{"compound": "rorisite (CaFCl)", "space_group": "P4/nmm", "system": "at 2.5 GPa", "method": "LDA", "ε∞ (isotropic average)": 3.232, "isotropically averaged refractive index n(λ → ∞)": 1.798, "birefringence Δn (ne − no)": -0.033, "observed": "CaFCl (P4/nmm) at ambient pressure: refractive index = 1.668 (at 589 nm, in the basal plane)"}
{"compound": "Sc₂AlN₃", "space_group": "P3̄m1, no. 164", "system": "-1% uniaxial deformation along [112̄0]", "method": "PBEsol", "volume per atom [A^3/atom]": 10.2}
{"compound": "θ-Ni₂Si", "method": "PBE", "volume per atom [A^3/atom]": 11.0, "observed": "volume = 10.51 Å³/atom (diffraction)"}
{"compound": "NbMo₂TaS₈", "space_group": "P6̄m2, no. 187", "system": "under an applied pressure of 2 GPa", "method": "LDA", "remark": "doubtful", "density of states N(E) averaged over approximately EF ± 0.4 eV [states/eV per atom]": 0.344}
{"compound": "ZnIn₆SiN₈", "space_group": "P3m1, no. 156", "method": "SevenNet-0 (machine-learned potential)", "volume per atom [A^3/atom]": 14.7}
{"compound": "K2AgF4", "space_group": "I4/mmm", "method": "r2SCAN", "lattice constant a [Å]": 4.258, "lattice parameter c [Å]": 13.45, "density [g/cm³]": 3.570, "average nearest-neighbor distance ⟨dNN⟩ [Å]": 2.278, "minimum first-shell distance around F [Å]": 2.129, "first-shell F bond distance (max.) [Å]": 2.236}
{"compound": "PtNi3Si4", "space_group": "Pm", "system": "+2.4% biaxial strain in the (010) plane, other dimensions held", "method": "PBE", "average nearest-neighbor distance ⟨dNN⟩ [Å]": 2.354, "minimum first-shell distance around Ni [Å]": 2.299, "first-shell Ni bond distance (max.) [Å]": 2.862}
{"compound": "In₄Se₃S", "system": "atomically thin sheet", "method": "r2SCAN", "remark": "doubtful", "hole effective mass mh* harmonically averaged over directions [m₀]": 4.330}